[r2SCAN] Ba2ZrSnO6 in Fm-3m, no. 225: net magnetization = 0.0 μ_B/atom
[HSE06] SiPH6I in Cm: calculated band gap E_g = 5.4 eV
[PBE] CrN (chromium(III) nitride) in P63/mmc, no. 194: mean atomic volume = 8 Å³/atom; vs experimental value: CrN (Fm-3m): volume 8.92 Å³/atom (diffraction)
[r2SCANh] Ac2SeF4 in R-3m, no. 166: calculated smallest valence-to-conduction band separation at the same k-point = 4.87 eV, crystal density = 7.84 g/cm^3, energy above the lowest-energy combination of other phases = -19 meV/atom